DFT results

- Ta4Ga2N (space group Pbam): HSEsol+SOC calculated band gap 0.00 eV
- ordered Rb0.5K0.5NaSe (space group P4mm): B1WC calculated band gap 2.93 eV
- Zn5In2Te6Se2 (space group Cm): HSE06 hybrid DFT calculated band gap 1.37 eV
- SbSiTe3 (space group R-3), two-dimensional crystal, 4-layer stack: HSE12s calculated band gap 1.00 eV [lab value: bulk SbSiTe3 (R-3): band gap 0.6 eV (powder, optical absorption edge)]